Computed values

PBEsol gives CaMn2O5 (space group No. 59) a net magnetization of 0.0 μB per atom.
SCAN0 predicts that Na2Ga2Se3Te (space group No. 5) (in the unit cell of Ag2Ga2Se3Te) has a theoretical Eg^dir of 3.832 eV.
PBEsol gives YScAgIn (space group F-43m) an average volume per atom of 23 Å3/atom.
WC predicts that SnPb7Si4 (space group P1) (remark: doubtful: it includes the strain energy of another functional's geometry) has a formation energy from the elements of 0.3 eV atom⁻¹.
LAK predicts that AgTlInAlF6 (space group F-43m) has a conduction-band effective mass of 0.55 m₀.
PBEsol on HSE06 bands + SOC gives ZnMoN2 (space group No. 194) (biaxially strained by +1% in the (0001) plane) a 300 K electron mobility averaged over x, y and z of 82.22 cm²/(V s), a μn (∥ strain plane, avg., 300 K) of 75.75 cm²/(V s), a 300 K electron mobility, perpendicular to the plane of strain of 95.17 cm²/(V s), a p-type carrier mobility at 300 K (orientational average) of 71.78 cm²/(V s), a ⟨μh⟩ in the strained plane (300 K) of 75.81 cm²/(V s) and a hole mobility μh normal to the plane of strain at 300 K of 63.74 cm²/(V s).
HSE06+BSE gives Cd2BiSbO6 (space group No. 148) a BSE refractive index at 589 nm of 2.488.
r2SCAN predicts that BaZnGa (space group No. 194) has a formation energy from the elements of -0.4 eV atom⁻¹.
r2SCAN predicts that cesium hydrosulfide (CsHS) (space group No. 11) has a cell parameter a of 4.894 angstrom, a lattice constant b of 5.379 angstrom, a lattice parameter c of 7.263 angstrom, a density of 2.951 g/cm^3, a mean nearest-neighbour (NN) spacing of 1.970 angstrom and an angle β between the conventional lattice vectors a and c of 102.3 degrees.
PET-OMat-S (machine-learned potential) predicts that NaCN (space group Cc) has an average volume per atom of 17 Å3/atom.
PET-OMAD-S (machine-learned potential) gives LaPt2Al (space group No. 166) an elastic stiffness c44 of 11.96 GPa, a Voigt-Reuss-Hill Poisson ratio ν_VRH of 0.407, a longitudinal wave velocity of the polycrystalline aggregate of 3.318 km/s, a transverse sound velocity vt of the polycrystalline aggregate of 1.312 km/s and a Debye temperature from elastic constants of 161.7 K.
r2SCAN+SOC gives SnSc2Te4 (space group No. 166) a conduction-band effective mass of 1.17 m₀.
r2SCAN predicts that AsNO (space group I212121) (remark: without LO-TO splitting) has an ω_max(Γ) of 991 cm-1.
SCAN predicts that CsRb2Au3Sb2 (space group R-3m) has a directionally averaged hole effective mass (harmonic mean) of 0.427 m₀.
r2SCAN gives AlSiP (space group No. 156) (biaxially strained by -1.5% in the (0001) plane) a theoretical energy gap of 1.1 eV.
LDA gives delafossite PdCoO2 (space group R-3m) (at 7.5 GPa) a DOS within ~0.2 eV of EF of 0.139 states/eV per atom.
r2SCAN+rVV10 gives MnGe2I6 (space group No. 12) (in the unit cell of MgGe2I6) a theoretical energy gap of 2.2 eV.
PBEsol predicts that Ti3RhPt2 (space group P4/mmm) (remark: without LO-TO splitting) has an ω_max(Γ) of 278 cm-1.
HSE06 gives Hg3SnSeTe3 (space group No. 123) (in the unit cell of Pb3SnSeTe3) a theoretical energy gap of 0.0 eV.
QSGW predicts that Ga3BP4 (space group No. 115) (biaxially strained by +2.25% in the (001) plane) has a theoretical energy gap of 1.7 eV.
HSE06 predicts that Cu3Ir4Ge2 (space group P-3m1) (on the lattice of Cu3Co4Ge2) has a DOS within ~0.2 eV of EF of 0.383 states/eV per atom.
HSE06 predicts that hcp iron (space group No. 194) has an average volume per atom of 10 Å3/atom. Experiment gives Fe (Im-3m) a volume of 11.78 Å³/atom (298 K, diffraction).
PET-OMat-S (machine-learned potential) gives ordered Mg1.5Zn0.5Au (space group No. 65) a lowest q = 0 optical phonon frequency ν_opt (minus sign if imaginary) of 10.94 cm-1.
r2SCAN gives Al4GeO8 (space group No. 12) (uniaxial strain ε = -1% along [100]) (remark: without LO-TO splitting) an ω_max(Γ) of 910 cm-1.